formula  space group  system  theory  remark  result  measured
VZn₃  Pm3̄m, #221  -  PBE+SOC  -  density of states within about 0.2 eV of the Fermi level 0.500 states/eV per atom; mean Fermi velocity 3.595 10⁵ m/s  -
ordered Na₀.₅Li₀.₅Br  P4/mmm, #123  keeping the NaLiCl₂ lattice  WC+SOC  -  calculated band gap 4.88 eV  -
monoclinic Ba₂BiTaO₆  -  -  DFT (PBEsol)  -  formation energy -2.63 eV/atom  -
Zr₂VWSe₈  -  sheet  DFT (PBE)  not the ground state  work function 5.17 eV  -
HoAs  Fm3̄m, #225  under biaxial strain of +3% in the (110) plane  DFT (PBEsol)  not the ground state  calculated band gap 0.00 eV  -
NaYZr₂O₆  Amm2, #38  -  DFT (PBE)  -  lattice constant a 8.283 Å; lattice constant b 5.741 Å; lattice constant c 5.999 Å; density 4.544 g/cm³; mean distance to the nearest neighbour 2.091 Å; shortest distance from Na to its first shell of neighbours 2.411 Å  -
BaGaBO₃H₂  P6₃/m, #176  -  DFT (PBEsol)  -  formation energy -1.78 eV/atom  -
NiSi2  Fm-3m  +2.4% uniaxial strain along [001]  GFN1-xTB (tight binding)  -  volume 15.0 Å³/atom  unstrained NiSi2 (Fm-3m): volume 13.17 Å³/atom (diffraction)
MnNi₂  I4/mmm, #139  keeping the VNi₂ lattice  DFT (PBE)  -  mean distance to the nearest neighbour 2.479 Å; mean distance from the Mn site to its 10 nearest neighbours 2.499 Å  -
Ac₂ZnSn  Fm3̄m, #225  under biaxial strain of -1% in the (001) plane  rSCAN  -  density of states within about 0.2 eV of the Fermi level 0.794 states/eV per atom; mean Fermi velocity 3.906 10⁵ m/s  -
Sc2CoSiN4  P-6m2  -  DFT (PBE)  doubtful: it includes the strain energy of another functional's geometry  formation energy -0.69 eV/atom  -
AgSn₃  Pm3̄m, #221  -  PBE+D3  -  calculated band gap 0.00 eV  -